compound	symmetry	system	theory	remark	result	experiment
Pb3S4Sr	No. 166	+1% uniaxial strain along [1-100]	PBEsol	doubtful	static dielectric constant ε0 64	-
AgCd2InSe4	No. 8	-	PET-OMat-S (machine-learned potential)	without LO-TO splitting	highest optical phonon frequency at Γ 201 1/cm	-
Pb2Pd	No. 140	on the lattice of PdIn2	r2SCAN	-	density of states within about 0.2 eV of the Fermi energy 0.418 states/eV per atom	-
Cd4S2SeTe	No. 156	-	r2SCAN	-	D_calc 5.240 g/cm³; mean nearest-neighbour distance 2.606 Å; unit cell dimension a 4.320 Å; lattice parameter c 14.12 Å; mean distance d_avg of the 4 nearest atoms from the Cd site 2.651 Å	-
LuO4W	No. 65	-	PET-OMat-S (machine-learned potential)	-	bulk modulus B0 187 GPa	-
AuCaO2	No. 12	-	r2SCAN	-	ΔHf -1.7 eV/atom	-
CaSnO3 (calcium stannate)	No. 148	-	r2SCAN+D3(BJ)	-	static dielectric constant ε0 10	CaSnO3 (Pnma): static permittivity = 14 (ceramic)
Cd5HgTe6	P3m1	-	HSE06	-	effective mass of electrons 0.08 mₑ	-
AlN3Sc2	No. 47	-	LDA	doubtful: the gap is so narrow that the bands may be inverted	effective mass of electrons 0.15 mₑ	-
BaZnOTe	P63mc	-	DD-r2SCANH+SOC	-	computed band-gap energy 3.3 eV	-
Cu2O2Sr	No. 141	-	PBEsol	-	ΔHf -1.4 eV/atom	-
tau-manganese aluminum	-	-	HISS	doubtful	mean atomic volume 16 A^3/atom	-
K2AlH5	P4/mmm	-	evGW0@PBEsol	-	computed lowest direct bandgap 5.264 eV	-
Ga2Mg	No. 227	-	r2SCAN	-	mean atomic volume 18 A^3/atom	Ga2Mg (P63/mmc): volume = 19.01 Å³/atom (diffraction)
InTeS	Cmcm	at 4.5 GPa	HISS	without LO-TO splitting	highest optical phonon frequency at Γ 276 1/cm	-
Al4As3Ga2P3	No. 156	-	GFN1-xTB (tight binding)	-	minimum optical phonon frequency ω_min at the Γ point (imaginary modes negative) 37.87 1/cm	-
rocksaline MgMoN2	-	+2.4% biaxial strain in the (11-20) plane	PBEsol	-	mean atomic volume 10 A^3/atom	unstrained MgMoN2 (P63/mmc): volume = 9.68 Å³/atom (298 K, diffraction)
As4Ga4HgSe	No. 160	-	HSE06	-	ΔHf -0.4 eV/atom	-
NPSe	No. 145	-	LDA	-	minimum optical phonon frequency ω_min at the Γ point (imaginary modes negative) 68.03 1/cm	-
BaS2Se2Y2	No. 66	on the lattice of BaIn2S2Se2	HSE06	-	computed band-gap energy 2.9 eV	-
CdHgSe3Zn	No. 44	-	SCAN	doubtful: it includes the strain energy of another functional's geometry	ΔHf -0.5 eV/atom	-
AgCuIn2S2Se2	No. 1	-	r2SCAN	-	mean nearest-neighbour (NN) distance of sulfur for a coordination number of 4 2.456 Å	-
AlAs4BIn2	No. 160	-	r2SCAN	-	minimum optical phonon frequency ω_min at the Γ point (imaginary modes negative) 39.82 1/cm	-
Cl4In2NaTl	No. 10	-	PBEsol	-	Debye characteristic temperature from elastic data 143.2 K	-
Cu2MgRh	No. 123	-	PBEsol	-	density of states within about 0.4 eV of the Fermi energy 0.519 states/eV per atom	-
AgCuO10Se4	No. 2	-	HISS	-	computed band-gap energy 2.6 eV	-
AsMo3P2	No. 187	-	r2SCAN	-	ΔHf -0.6 eV/atom	-
AuPt2Zn	I-4m2	-3% biaxial strain in the (001) plane	PBEsol	-	density of states within about 0.2 eV of the Fermi energy 0.715 states/eV per atom; avg. Fermi velocity vF 3.932 10⁵ m/s; strain energy 14.91 meV atom⁻¹; average in-plane stress (σxx + σyy)/2 (tensile > 0) -5.294 GPa	-
AlIrRuZr	No. 216	-	r2SCAN+rVV10	-	ΔHf -1.0 eV/atom	-
H6IrK2Rb	No. 225	-	PET-OMAD-S+D3(BJ) (machine-learned potential)	-	Poisson's ratio (Hill) 0.264; longitudinal sound velocity vl (polycrystalline) 3.659 km s⁻¹; polycrystalline shear wave velocity 2.071 km s⁻¹; Debye characteristic temperature from elastic data 282.7 K	-
LuMoN3	No. 40	-	PET-MAD-S 1.6 (machine-learned potential)	without LO-TO splitting	highest optical phonon frequency at Γ 886 1/cm	-
NbPt2	No. 71	-	HSE06	-	density of states within about 0.2 eV of the Fermi energy 0.412 states/eV per atom; avg. Fermi velocity vF 7.987 10⁵ m/s	-